Cr1 F6 V1 (space group R3̄, #148) by r2SCAN+rVV10 → density 3.91 g/cm³, energy above competing phases -1 meV/atom, cohesive energy 4.97 eV/atom
La5 Sn4 (space group Cmce, #64) by PBE → volume 33.8 Å³/atom; vs expt.: La5 Sn4 (Pnma): volume 32.83 Å³/atom (diffraction)